Simulation summary

With r2SCAN, we obtain for monoclinic Co6 Hf1 Si6 Zr2 [No. 12] (-0.8% biaxial strain in the (001) plane) a near-Fermi-level density of states (DOS, window half-width ≈ 0.4 eV) of 0.476 states/eV per atom, an energy difference ΔE with respect to the unstrained lattice of 2.310 meV atom⁻¹ and an average in-plane normal stress (+ tensile, − compressive) of -3.467 GPa.
Calculations on trigonal C5 Si4 Ta1 [No. 156] with PBEsol yield an E<sub>form</sub> of -0.08 eV/atom.
With PBEsol, we obtain for LaLuO3 [P3m1] a calculated minimum direct band gap of 4.427 eV. Experiment gives LaLuO3 (Pnma) an optical gap of 5.6 eV (at an unstated temperature, on a single crystal).
With PBE, we obtain for monoclinic Al1 N4 Sc2 Y1 [No. 12] (+2% biaxial strain in the (100) plane) a cell length a of 10.53 angstrom, a b lattice parameter of 3.263 angstrom, a unit cell dimension c of 5.703 angstrom, a ρ<sub>calc</sub> of 4.502 g/cm3, a mean nearest-neighbour distance of 2.214 angstrom and a minimum first-shell distance around Y of 2.357 angstrom.
With MS2, we obtain for CaSnS3 [P4mm] (on the lattice of CaTiS3) a near-Fermi-level density of states (DOS, window half-width ≈ 0.2 eV) of 0.106 states/eV per atom.
Calculations on rhombohedral ordered Zn<sub>0.5</sub>Cd<sub>0.5</sub>S<sub>0.5</sub>Se<sub>0.5</sub> [No. 160] with WC yield a calculated minimum direct band gap of 1.026 eV. Experiment gives Zn0.5Cd0.5S0.5Se0.5 (wurtzite, P63mc) a band gap of 2.45 eV (film, 300 K, optical transmission).
Calculations on trigonal ordered In<sub>0.75</sub>Ga<sub>0.25</sub>Te<sub>0.5</sub>S<sub>0.5</sub> [No. 156] (+1.5% biaxial strain in the (0001) plane) with optB88-vdW yield a calculated minimum direct band gap of 0.225 eV.
Calculations on Cu2ZnSnS4 [I-4] (+1.6% uniaxial strain along [001], other dimensions held) with WC yield a calculated E<sub>g</sub> of 0.00 eV.
Calculations on tetragonal ordered Ge<sub>0.2</sub>Si<sub>0.8</sub>C [No. 82] with PBEsol yield a directional harmonic mean hole mass ⟨1/m<sub>h</sub>*⟩⁻¹ of 0.469 m_e, a G<sub>Hill</sub> of 179.4 GPa, an aggregate Young's modulus Y (VRH) of 420.7 GPa, a C<sub>11</sub> of 416.6 GPa and a C<sub>12</sub> of 92.81 GPa.
Calculations on rhombohedral O3 Sc1 Y1 [No. 155] with r2SCAN+rVV10 (remark: doubtful) yield a CBM effective mass of 2.47 m_e.
Calculations on hexagonal S1 Zn1 [No. 186] (started as P63mc (form 1)) with PBE yield a calculated E<sub>g</sub> of 2.20 eV. When S1 Zn1 (sphalerite, F-43m) is measured, the band gap is 3.6 eV (at Γ).
With WC, we obtain for BaNiSTe [Pmm2] a V/N of 24.6 Å3/atom.